Relaxed structures from a DFT study of Ag on Pb's site in PbSe (Fm-3m)

They can include metastable forms and reference structures, such as a clean host or a free molecule. Learned potentials proposed many of the starting structures, and made any amorphous part.

A periodic cell (1 Ag, 26 Pb and 27 Se atoms, charge -1), relaxed in HSE06:
54
Lattice="9.2109 0 -9.2109 0 9.2109 -9.2109 9.2109 9.2109 0" pbc="T T T"
Pb 12.312 12.279 -18.37
Ag 9.377 9.368 -18.257
Se 9.185 9.2 -15.414
Se 12.232 12.272 -15.397
Se 15.304 15.338 -15.39
Pb 9.264 6.197 -15.334
Pb 6.239 9.219 -15.346
Pb 12.321 9.221 -15.313
Pb 9.266 12.276 -15.322
Pb 12.327 15.365 -15.309
Se 9.165 6.131 -12.325
Se 6.094 9.201 -12.324
Se 12.247 9.202 -12.332
Se 9.165 12.287 -12.325
Se 15.302 12.275 -12.327
Se 12.241 15.338 -12.326
Pb 9.264 3.066 -12.182
Pb 6.195 6.153 -12.229
Pb 12.322 6.162 -12.22
Pb 3.077 9.22 -12.186
Pb 9.227 9.233 -12.231
Pb 15.428 9.22 -12.21
Pb 6.2 12.287 -12.226
Pb 12.318 12.278 -12.222
Pb 9.263 15.403 -12.179
Se 6.099 6.131 -9.255
Se 12.242 6.127 -9.252
Se 6.098 12.284 -9.253
Se 12.237 12.275 -9.255
Se 9.17 3.03 -9.249
Pb 6.242 3.066 -9.162
Pb 3.09 6.195 -9.16
Pb 9.269 6.167 -9.156
Se 3.009 9.201 -9.233
Pb 6.191 9.23 -9.197
Se 9.184 9.213 -9.236
Pb 12.354 9.233 -9.151
Se 15.361 9.21 -9.246
Pb 9.273 12.372 -9.152
Pb 6.244 15.402 -9.162
Se 9.176 15.409 -9.244
Se 6.093 3.061 -6.182
Se 3.022 6.131 -6.184
Se 9.166 6.123 -6.177
Se 6.085 9.201 -6.173
Se 12.242 9.201 -6.178
Se 9.164 12.28 -6.183
Pb 3.117 3.075 -6.096
Pb 6.202 6.162 -6.101
Pb 9.274 9.236 -6.072
Pb 6.201 12.277 -6.104
Se 3.028 3.062 -3.115
Se 6.095 6.131 -3.113
Se 9.172 9.208 -3.059

A periodic cell (1 Ag, 26 Pb and 27 Se atoms, net moment 1 μB), relaxed in HSE06:
54
Lattice="9.2109 0 -9.2109 0 9.2109 -9.2109 9.2109 9.2109 0" pbc="T T T"
Pb 15.457 15.428 -18.37
Ag 9.568 9.62 -18.065
Pb 6.235 9.224 -15.353
Se 9.175 9.197 -15.395
Se 12.235 12.297 -15.396
Se 15.311 15.322 -15.402
Pb 9.27 6.222 -15.326
Pb 12.347 9.226 -15.289
Pb 9.264 12.27 -15.296
Pb 12.339 15.392 -15.296
Se 9.157 6.108 -12.325
Se 6.101 9.203 -12.318
Se 12.26 9.201 -12.333
Se 9.15 12.304 -12.336
Se 15.293 12.287 -12.337
Se 12.228 15.322 -12.321
Pb 9.255 3.042 -12.19
Pb 6.195 6.169 -12.228
Pb 12.325 6.18 -12.221
Pb 3.071 9.224 -12.189
Pb 9.222 9.224 -12.232
Pb 15.43 9.22 -12.207
Pb 6.186 12.279 -12.237
Pb 12.32 12.261 -12.227
Pb 9.263 15.429 -12.177
Se 9.155 3.09 -9.268
Se 6.097 6.109 -9.262
Se 12.241 6.098 -9.252
Se 6.086 12.302 -9.269
Se 12.227 12.296 -9.255
Pb 6.233 3.042 -9.168
Pb 3.096 6.223 -9.153
Se 3.027 9.198 -9.245
Pb 6.189 9.224 -9.201
Se 9.184 9.194 -9.237
Se 15.349 9.209 -9.241
Pb 3.127 12.27 -9.16
Se 9.181 15.29 -9.241
Pb 9.275 6.203 -9.148
Pb 12.373 9.235 -9.139
Pb 9.272 12.348 -9.148
Se 6.094 3.08 -6.195
Se 3.028 6.114 -6.181
Se 9.168 6.097 -6.179
Se 6.086 9.201 -6.16
Se 12.244 9.204 -6.174
Se 9.165 12.297 -6.193
Pb 3.118 3.054 -6.095
Pb 6.203 6.181 -6.096
Pb 9.285 9.236 -6.051
Pb 6.199 12.263 -6.103
Se 3.013 3.08 -3.115
Se 6.088 6.121 -3.119
Se 9.179 9.209 -3.072

A periodic cell (1 Ag, 26 Pb and 27 Se atoms, charge +1), relaxed in HSE06:
54
Lattice="9.2109 0 -9.2109 0 9.2109 -9.2109 9.2109 9.2109 0" pbc="T T T"
Se 8.712 9.211 -16.235
Se 12.241 12.273 -15.335
Pb 15.303 12.351 -15.306
Se 15.305 15.346 -15.304
Pb 9.201 3.103 -12.286
Se 9.196 6.147 -12.3
Pb 12.25 6.123 -12.259
Se 12.259 9.211 -12.257
Se 9.196 12.275 -12.295
Pb 12.251 12.299 -12.257
Pb 9.197 15.327 -12.287
Se 12.271 15.371 -12.27
Pb 9.219 9.213 -12.172
Pb 6.137 12.323 -12.232
Se 15.337 12.268 -12.235
Pb 15.343 15.304 -12.237
Se 6.117 9.207 -12.138
Pb 9.242 6.044 -9.259
Se 9.314 9.208 -9.315
Pb 6.244 3.123 -9.162
Se 9.242 3.13 -9.238
Pb 12.282 3.099 -9.205
Se 6.151 6.117 -9.159
Se 12.297 6.147 -9.194
Se 3.154 9.21 -9.159
Pb 6.086 9.206 -9.235
Pb 12.17 9.21 -9.223
Se 6.15 12.307 -9.158
Se 12.303 12.274 -9.194
Pb 9.25 12.379 -9.25
Pb 6.236 15.289 -9.169
Se 9.237 15.287 -9.24
Pb 12.272 15.32 -9.21
Se 16.219 9.204 -8.722
Pb 9.153 15.298 -6.256
Pb 9.161 3.132 -6.243
Se 6.094 3.074 -6.092
Pb 6.087 6.07 -6.099
Se 9.16 6.11 -6.146
Pb 12.225 6.099 -6.144
Se 3.026 6.153 -6.124
Pb 3.106 9.212 -6.124
Pb 9.228 9.217 -6.091
Se 12.132 9.215 -6.115
Se 9.161 12.304 -6.148
Pb 12.23 12.328 -6.139
Se 5.975 9.21 -5.98
Pb 15.166 9.21 -5.964
Se 9.159 9.211 -3.151
Se 3.061 3.051 -3.058
Pb 6.115 9.209 -3.112
Se 6.126 6.149 -3.028
Pb 12.239 9.21 -3.038
Ag 0.514 0.047 -0.515

A periodic cell (PbSe), relaxed in DD-RSH-CAM:
{"group": "Fm-3m", "cell": {"a": 6.141}, "sites": [["Pb", "4b", 0, 0, 0.5], ["Se", "4a", 0, 0, 0]]}

A periodic cell (1 Ag, 26 Pb and 27 Se atoms, charge -1), relaxed in DD-RSH-CAM:
54
Lattice="9.2109 0 -9.2109 0 9.2109 -9.2109 9.2109 9.2109 0" pbc="T T T"
Pb 12.312 12.28 -18.372
Ag 9.365 9.359 -18.268
Se 9.188 9.201 -15.406
Se 12.234 12.273 -15.395
Se 15.306 15.338 -15.388
Pb 9.262 6.194 -15.333
Pb 6.235 9.219 -15.346
Pb 12.32 9.22 -15.313
Pb 9.264 12.277 -15.322
Pb 12.326 15.365 -15.31
Se 9.166 6.13 -12.322
Se 6.095 9.201 -12.323
Se 12.249 9.202 -12.33
Se 9.167 12.289 -12.322
Se 15.304 12.275 -12.325
Se 12.243 15.338 -12.325
Pb 9.263 3.067 -12.186
Pb 6.193 6.152 -12.231
Pb 12.321 6.161 -12.223
Pb 3.077 9.22 -12.191
Pb 9.226 9.232 -12.23
Pb 15.425 9.22 -12.213
Pb 6.197 12.287 -12.228
Pb 12.317 12.278 -12.224
Pb 9.263 15.401 -12.183
Se 6.101 6.131 -9.253
Se 12.245 6.127 -9.251
Se 6.1 12.286 -9.252
Se 12.24 12.277 -9.254
Se 9.172 3.038 -9.247
Pb 6.237 3.067 -9.162
Pb 3.09 6.191 -9.162
Pb 9.268 6.169 -9.157
Se 3.017 9.203 -9.23
Pb 6.192 9.23 -9.198
Se 9.188 9.216 -9.233
Pb 12.349 9.232 -9.154
Se 15.357 9.211 -9.244
Pb 9.272 12.369 -9.153
Pb 6.24 15.4 -9.162
Se 9.177 15.406 -9.242
Se 6.095 3.062 -6.18
Se 3.024 6.13 -6.182
Se 9.168 6.123 -6.174
Se 6.087 9.201 -6.17
Se 12.245 9.201 -6.176
Se 9.165 12.281 -6.18
Pb 3.115 3.074 -6.098
Pb 6.199 6.161 -6.102
Pb 9.271 9.234 -6.076
Pb 6.199 12.278 -6.105
Se 3.03 3.063 -3.114
Se 6.097 6.131 -3.111
Se 9.175 9.21 -3.063

A periodic cell (1 Ag, 26 Pb and 27 Se atoms, net moment 1 μB), relaxed in DD-RSH-CAM:
54
Lattice="9.2109 0 -9.2109 0 9.2109 -9.2109 9.2109 9.2109 0" pbc="T T T"
Pb 12.309 12.265 -18.374
Pb 15.449 15.421 -18.377
Ag 9.306 9.35 -18.328
Se 9.198 9.213 -15.414
Se 12.25 12.297 -15.38
Se 15.321 15.333 -15.389
Pb 9.262 6.222 -15.33
Pb 6.242 9.224 -15.348
Pb 12.326 9.225 -15.309
Pb 9.26 12.265 -15.324
Pb 12.327 15.388 -15.307
Se 9.173 6.126 -12.307
Se 6.116 9.21 -12.304
Se 12.261 9.207 -12.316
Se 9.168 12.308 -12.322
Se 15.309 12.294 -12.322
Se 12.242 15.332 -12.309
Pb 9.25 3.058 -12.183
Pb 6.186 6.17 -12.237
Pb 12.318 6.179 -12.228
Pb 3.077 9.224 -12.183
Pb 9.216 9.23 -12.25
Pb 15.412 9.223 -12.222
Pb 6.183 12.279 -12.241
Pb 12.313 12.265 -12.225
Pb 9.256 15.421 -12.185
Se 6.1 12.306 -9.252
Pb 6.239 3.058 -9.173
Se 9.182 3.072 -9.239
Se 6.114 6.127 -9.246
Se 12.258 6.114 -9.236
Pb 3.092 6.22 -9.161
Pb 9.267 6.174 -9.155
Se 3.009 9.212 -9.222
Pb 6.172 9.229 -9.207
Se 9.205 9.21 -9.216
Se 15.416 9.219 -9.228
Pb 9.269 12.346 -9.152
Se 12.249 12.299 -9.237
Se 9.194 15.357 -9.228
Pb 12.364 9.24 -9.143
Se 6.106 3.082 -6.18
Se 3.041 6.121 -6.168
Se 9.184 6.112 -6.162
Se 6.103 9.208 -6.159
Se 12.261 9.212 -6.159
Se 9.183 12.301 -6.171
Pb 3.109 3.066 -6.103
Pb 6.197 6.179 -6.104
Pb 9.281 9.24 -6.06
Pb 6.199 12.266 -6.109
Se 3.029 3.082 -3.103
Se 6.103 6.123 -3.105
Se 9.193 9.219 -3.004

A periodic cell (1 Ag, 26 Pb and 27 Se atoms, charge +1), relaxed in DD-RSH-CAM:
54
Lattice="9.2109 0 -9.2109 0 9.2109 -9.2109 9.2109 9.2109 0" pbc="T T T"
Se 8.706 9.212 -16.224
Pb 12.296 9.213 -15.335
Se 12.243 12.272 -15.335
Pb 15.304 12.345 -15.307
Se 15.304 15.345 -15.304
Pb 9.201 3.101 -12.287
Se 9.196 6.147 -12.303
Pb 12.251 6.122 -12.26
Se 12.262 9.211 -12.26
Se 9.196 12.276 -12.297
Pb 12.253 12.3 -12.258
Se 12.271 15.373 -12.27
Pb 9.222 9.214 -12.195
Pb 6.137 12.321 -12.232
Se 15.337 12.266 -12.235
Pb 15.342 15.306 -12.236
Se 6.119 9.207 -12.131
Pb 9.239 6.048 -9.257
Se 9.326 9.209 -9.326
Pb 6.241 3.111 -9.162
Se 9.243 3.125 -9.239
Pb 12.284 3.096 -9.204
Se 6.151 6.114 -9.161
Se 12.298 6.146 -9.195
Se 3.173 9.209 -9.158
Pb 6.104 9.207 -9.217
Pb 12.192 9.209 -9.225
Se 6.15 12.31 -9.158
Se 12.305 12.274 -9.195
Pb 9.248 12.376 -9.247
Pb 6.232 15.301 -9.17
Se 9.238 15.293 -9.241
Pb 12.274 15.322 -9.209
Se 16.21 9.203 -8.716
Pb 9.153 15.309 -6.252
Pb 9.162 3.121 -6.239
Se 6.094 3.074 -6.092
Pb 6.088 6.076 -6.101
Se 9.16 6.107 -6.147
Pb 12.225 6.101 -6.144
Se 3.026 6.155 -6.124
Pb 9.21 9.216 -6.109
Se 12.124 9.215 -6.117
Se 9.163 12.307 -6.149
Pb 12.23 12.326 -6.139
Se 5.965 9.21 -5.971
Pb 15.156 9.21 -5.955
Se 9.158 9.211 -3.171
Se 3.062 3.049 -3.059
Pb 9.196 6.119 -3.077
Pb 6.116 9.208 -3.091
Se 6.126 6.15 -3.03
Pb 12.243 9.21 -3.042
Ag 0.509 0.044 -0.511
